Simulation summary

We ran PET-OMat-S (machine-learned potential) on AlN (F-43m) and found that its shear modulus (Hill average) is 125.3 GPa, its Young's modulus (Hill average) is 308.1 GPa, its elastic constant C11 is 289.7 GPa, its elastic constant C12 is 140.4 GPa, its elastic constant C44 is 177.2 GPa and its Poisson's ratio (Hill average) is 0.230. Experimentally, AlN (P63mc) has a shear modulus of 126 GPa (ceramic, hot-pressed), a Young's modulus of 340 GPa and a Poisson's ratio of 0.24 (ceramic).
When Be₄La₂YScO₁₀ (P1) is calculated with HSEsol, the calculated band gap is 6.0 eV.
When ordered BaHf₀.₂₅Zr₀.₇₅S₃ (P-1) is calculated with PET-OMAD-S (machine-learned potential), the volume is 24 Å³/atom.
We ran HSE06@PBE on a neutral Cd-on-Zn antisite (next to 1 S and 3 Se) in CdZnSSe (P3m1) (32-atom cell) and found that its calculated widest gap near the Fermi level is 1.575 eV and its calculated gap between filled and empty levels is 1.575 eV. In experiments on Cd0.5Zn0.5S0.5Se0.5 (wurtzite, P63mc), the band gap is 2.43 eV (film, 300 K, optical transmission).
When an isolated sheet of Al₂GaSe₂S is calculated with DFT-PBE, the mean distance to the nearest neighbour is 2.405 Å, the height between the outermost atoms is 5.022 Å, the lattice constant a is 3.725 Å, the lattice constant b is 19.37 Å, the mean distance from Ga to its 4 nearest neighbours is 2.491 Å and the mean distance from Al to its 4 nearest neighbours is 2.452 Å.
We ran DFT-r2SCAN on ordered CsMg₀.₅Zn₀.₅F₃ (Fm-3m) and found that its mean electron mass is 0.51 m_e.
We ran DFT-r2SCAN on the cubic SrF₂(110) surface (thickness t = 6.1 Å) and found that its electron affinity is 0.5 eV.
We ran PET-OMat-S (machine-learned potential) on the neutral point defect V_{As} in cubic InAs (F-43m) (32-atom supercell, In-rich conditions) and found that its defect formation energy is 1.7 eV.
We ran revPBE on Cd3Mn2Te5 (Cm) and found that its largest spin moment on one atom is 4.798 μB.
When Ni₂GaBi (Pmn2₁) is calculated with DFT-PBE, the volume is 16 Å³/atom.
When the (0001) surface of C40 CrSi2 (P6222) (8.5 Å film) is calculated with DFT-PBE (remark: doubtful), the work function is 4.2 eV. As measured, CrSi2 (P6222) has a work function of 3.7 eV.
When the TiSe(100) surface (Pnma) (thickness t = 16.0 Å) is calculated with DFT (LDA) (remark: doubtful: the cells may differ in a second way, such as a distortion that only some of them made, so their differences needn't come from the stated change), the work function is 5.0 eV.